Simulation summary

trigonal Ba₃Fe₂GeO₉ (P3̄m1) was studied in PBEsol+DMFT, where its largest long-lived d-shell local moment in the paramagnetic state equals 3.882 μB and its maximum equal-time d-shell moment equals 4.030 μB. rhombohedral Al₅PAs₄ (R3̄m) (+3.6% uniaxial strain along [0001], other dimensions held) was studied in vdW-DF-cx, where its calculated energy band gap equals 0.00 eV. Mn3Co4Sn (P4/mmm) was studied in SevenNet-l3i5 (machine-learned potential), where its incompressibility equals 106 GPa. Within SevenNet-0 (machine-learned potential), SrB2O3F2 (P31m) is found to have a V/N of 10.4 Å^3/atom. hexagonal ZrCr₆Ge₆ (P6/mmm) (-0.75% uniaxial strain along [0001]) was studied in PET-OMat-S (machine-learned potential), where its strain-induced change in total energy equals 0.752 meV per atom and its tension-positive uniaxial stress equals -2.345 GPa. trigonal Hf₂SnS₄Te₂ (P3m1) (-0.8% biaxial strain in the (0001) plane) was studied in r2SCAN+D3(BJ), where its relative change in the (0001) interplanar spacing equals 0.422 %. monoclinic NiAu₂ (C2/m) (at 4 GPa) was studied in DFT (PBEsol), where its V/N equals 14.5 Å^3/atom. Within rev-vdW-DF2, monoclinic InGaAlTe₃ (Cm) (+1.6% biaxial strain in the (001) plane) is found to have an electron effective mass m* of 0.22 m0. Within DFT (PBEsol), Ga4AlAs2Sb3 (Imm2) (remark: without LO-TO splitting) is found to have a highest Γ-point phonon frequency of 338 cm-1. Within PET-MAD-S 1.6 (machine-learned potential), tetragonal Ta₅Pd₂ (I4/mmm) is found to have an incompressibility of 161 GPa. tetragonal K₂TaAlO₆ (P4/mmm) (P4/mmm order with 33% unlike pairs) was studied in PBEsol+SOC, where its relative energy E_rel (reference: Fm3̄m ordering) equals 30.77 meV per atom. triclinic MgCu₂In₂S₅ (P1) was studied in HSE06 hybrid DFT, where its calculated smallest valence-to-conduction band gap at the same k-point equals 1.151 eV. Within DFT-LDA, YNiCu (Pmma) (+1% biaxial strain in the (100) plane) is found to have a V/N of 16.7 Å^3/atom. Within vdW-DF-C09, trigonal lanthanum lutetium oxide (LaLuO₃) (P3m1) (+1.6% biaxial strain in the (11-20) plane) is found to have a direction-averaged hole mass m_h (harmonic mean) of 1.082 m0. trigonal PdCo₂PtSn₂ (P3m1) (on the lattice of PdCo2PtGe2) was studied in HLE17, where its average DOS within approximately ±0.2 eV of the Fermi level equals 0.579 states/eV per atom. Within PET-OMat-S (machine-learned potential), alpha-manganese(II) sulfate (-3.6% biaxial strain in the (001) plane) is found to have a V/N of 12.2 Å^3/atom. Experiment gives unstrained MnSO4 (Cmcm) a volume of 12.09 Å³/atom (diffraction). Within r2SCAN+rVV10, trigonal Ca₃Ag₂Sn₂As₄ (P3̄m1) (+0.5% biaxial strain in the (0001) plane) is found to have an a-axis lattice constant of 4.350 Å, a unit-cell edge length c of 17.05 Å, a ρ_calc of 5.188 g/cm³, a mean NN distance of 2.800 Å, a shortest bond length from Ag to its first coordination sphere of 2.513 Å and a longest Ag–neighbour distance in the first coordination sphere of 2.513 Å. orthorhombic ZrAuSn (Pnma) was studied in DFT (PBEsol), where its V/N equals 20.2 Å^3/atom. trigonal CuAuInSn₂ (P3m1) was studied in PET-OMat-S (machine-learned potential), where its incompressibility equals 45 GPa. theta-tantalum mononitride (-3.6% biaxial strain in the (10-10) plane) was studied in HSE03, where its strain-induced change in total energy equals 81.53 meV per atom and its mean biaxial stress (tension positive) equals -36.09 GPa. Within MACE-MPA-0 (machine-learned potential), trigonal TaNb₂TiCo₈ (P3m1) is found to have an elastic tensor component C44 of 51.56 GPa, a Poisson's ratio (Voigt–Reuss–Hill average) of 0.356, a speed of sound (longitudinal, polycrystalline) of 5.464 km s⁻¹, a polycrystalline shear wave velocity of 2.581 km s⁻¹ and a Debye temperature (elastic) of 370.4 K. monoclinic C₂H₅Cl (P2₁/c) (at 3 GPa) was studied in SevenNet-0+D3(BJ) (machine-learned potential) (remark: without LO-TO splitting), where its highest Γ-point phonon frequency equals 3202 cm-1. Within rMS-RPBEl, tetragonal Ru₂NiGeSi₂ (P4/mmm) is found to have a V/N of 12.4 Å^3/atom. Within MACE-MPA-0 (machine-learned potential), Y2LuHf3Ir6 (Immm) is found to have a min. optical phonon freq. at Γ (imag. as negative) of 49.76 cm-1. Within HSE06 hybrid DFT, tetragonal Nb₃Ru₄Ti (I4/mmm) is found to have a calculated energy band gap of 0.00 eV. trigonal Re₂VS₄Te₂ (P3m1) was studied in r2SCAN+D3(BJ), where its net magnetization equals 0.16 μ_B/atom. Within rVV10, monoclinic C₇H₅IO₂ (P2₁) (remark: without LO-TO splitting) is found to have a highest Γ-point phonon frequency of 3107 cm-1. Within PET-OMat-S (machine-learned potential), rhombohedral Sc₂TeS (R3m) (+2% biaxial strain in the (10-10) plane) is found to have a V/N of 21.8 Å^3/atom. Within DFT (PBEsol), orthorhombic Ag₂ZnF₄ (Aem2) is found to have a ΔE_f of -1.36 eV per atom. orthorhombic AlBiTe (Pnma) was studied in DFT (PBEsol), where its direction-averaged hole mass m_h (harmonic mean) equals 0.300 m0. Within PET-OMAD-S+D3(BJ) (machine-learned potential), triclinic C₅H₇N₁₁O₆ (P1̄) (at 1 GPa) is found to have a V/N of 9.2 Å^3/atom. Experimentally, C5H7N11O6 (P-1) at ambient pressure has a volume of 9.97 Å³/atom (150 K, diffraction). Within r2SCAN+D3(BJ), triclinic C₄H₄Cl₂ (P1̄) (at 1.5 GPa) is found to have a V/N of 11.7 Å^3/atom.